First-principles data

crystal & space group & system & functional & computed band-gap energy [eV] & lab value \\
\hline
zirconium disulphide (ZrS₂) & R3̄m & sheet, number of layers: 3 & r2SCAN+D3(BJ) & 1.37 & bulk ZrS2 (1T octahedral layered, P-3m1): band gap = 1.68 eV \\
Ga2AlInAs3Sb & Cm & - & PBEsol+D3(BJ) & 0.21 & - \\
LaGaAl2O6 & P-1 & - & DSH & 6.85 & - \\
InIr₂Zr(1 0 0) slab & I4/mmm & film thickness 4.3 Å & vdW-DF-C09 & 0.00 & - \\
CaZnAsH & R-3m & - & mBEEF & 1.30 & - \\
GaCu₂Nb & P4/mmm & - & HSE06 & 0.00 & - \\
Al₃In₃Se₂Te₄ & Cm & - & r2SCAN+D3(BJ) & 1.52 & - \\
MgCu4P2 & - & (001) film, about 9 Å thick (on the ordered crystal's own axes), with Hg for the outermost Mg & vdW-DF2 & 0.00 & - \\
Ni₂PtCo₃(0 0 1) slab & I4₁/amd & film thickness 5.3 Å & PBEsol & 0.00 & - \\
Al₂InP₂Sb(112̄0) slab & P3m1 & film thickness 6.1 Å & r2SCAN+SOC & 0.41 & - \\
Zn₂TiMg(1 1 0) slab & Fm3̄m & film thickness 11.1 Å & HSE12 & 0.00 & - \\
Pt₂Hf(1 0 1) slab & I4/mmm & film thickness 12.7 Å & HSE06 & 0.00 & - \\